First-principles data

[DFT-r2SCAN] orthorhombic YPd2Cu2Ag (Imm2, No. 44): stiffness matrix element C44 = 53.9 GPa, stiffness matrix element C55 = 66.5 GPa, stiffness matrix element C66 = 43.7 GPa
[r2SCAN+rVV10] monoclinic Rb2LiUTe4 (P2/m, No. 10): VBM-referenced center of mass of the occupied Te 5s partial DOS = -9.86 eV, number of 5p electrons per tellurium atom in filled states = 4.6, VBM-referenced center of mass of the occupied Te 5p partial DOS = -1.45 eV
[DFT-r2SCAN] monoclinic VFeGe (C2/m, No. 12): number of 3d electrons per vanadium atom in filled states = 4.0, centroid of the occupied V 3d PDOS (E_F = 0) = -2.08 eV, number of 3d electrons per iron atom in filled states = 6.8, centroid of the occupied Fe 3d PDOS (E_F = 0) = -2.78 eV, number of 4s electrons per germanium atom in filled states = 1.4, centroid of the occupied Ge 4s PDOS (E_F = 0) = -10.03 eV
[DFT-r2SCAN] orthorhombic Y3Sc2Rh3 (Cmcm, No. 63): partial DOS of Y 4d states at E_F per eV and Y atom = 0.87, partial DOS of Sc 3d states at E_F per eV and Sc atom = 0.52, partial DOS of Rh 4d states at E_F per eV and Rh atom = 0.19
[DFT-r2SCAN] tetragonal MgAu12In3 (P4/mmm, No. 123): reflectance at 450 nm = 60 %, reflectance at 550 nm = 67 %, reflectance at 633 nm = 75 %, reflectance at 650 nm = 76 %
[DFT-r2SCAN] monoclinic RhAs2 (P21/c, No. 14): hull distance = 0.0 meV/atom, cohesion energy = 4.29 eV per atom, density = 8.01 g cm⁻³ [expt.: density 8.09 g/cm³ (CoSb2 type, pycnometry)]
[DFT-r2SCAN] orthorhombic CuGa2O(SeO3)3 (Pmna, No. 53): mean atomic volume = 13.2 Å3/atom [expt.: volume 13.09 Å³/atom (173 K, diffraction)]
[DFT-r2SCAN] hexagonal Gd3(SeO3)4F (P63mc, No. 186): ab-plane effective electron mass = 7.7 m_0, electron mass parallel to the c-axis = 24 m_0
[r2SCAN shifted to the HSE06 gap] 2-MnP4: refractive index n (λ → ∞) = 3.69, electronic dielectric constant = 13.6, index of refraction n for 589 nm light = 4.35, birefringence in the long-wavelength limit = 0.087, optical anisotropy Δn (589 nm) = 0.466, direct absorption onset at α = 1 μm⁻¹ = 1.93 eV
[DFT-r2SCAN] hexagonal Ta2CrB6 (P6/mmm, No. 191): average interband contribution to Im(ε) in the 800–2500 nm range = 45
[DFT-HSE06] monoclinic Ca2Mn3O8 (C2/m, No. 12): theoretical min. direct gap = 3.45 eV
[DFT-r2SCAN] tetragonal K2BaAcF8 (I-4m2, No. 119): V_zz at the Ba nucleus = -4.47 ×10²¹ V/m², (V_xx − V_yy)/V_zz at the Ba site = 0.00, unsigned quadrupole coupling constant (QCC) of Ba = 25.5 MHz, Ba NQR frequency ν_NQR (highest line) = 12.8 MHz, V_zz at the Ac nucleus = -3.55 ×10²¹ V/m², (V_xx − V_yy)/V_zz at the Ac site = 0.00
[DFT-r2SCAN] orthorhombic Ni4PtGa (Imma, No. 74): partial DOS of Ni 3d states at E_F per eV and Ni atom = 1.02, partial DOS of Pt 5d states at E_F per eV and Pt atom = 0.58, partial DOS of Ga 4s states at E_F per eV and Ga atom = 0.044, partial DOS of Ga 4p states at E_F per eV and Ga atom = 0.19
[DFT-r2SCAN] hexagonal Er2CoAl3 (P63/mmc, No. 194): mean local plus induced spin moment per Co atom = 0.82 μB
[r2SCAN+rVV10] cubic Fr2NaInBr6 (Fm-3m, No. 225): avg. Bader vol. (Fr) = 43.1 Å^3, avg. Bader vol. (Na) = 9.2 Å^3, avg. Bader vol. (In) = 14.8 Å^3, avg. Bader vol. (Br) = 38.7 Å^3
[r2SCAN+U] monoclinic MgCrP2O7 (C2, No. 5): unsigned quadrupole coupling constant (QCC) of Cr = 18.7 MHz, Cr NQR frequency ν_NQR (highest line) = 9.37 MHz, V_zz at the P nucleus = 6.13 ×10²¹ V/m², (V_xx − V_yy)/V_zz at the P site = 0.18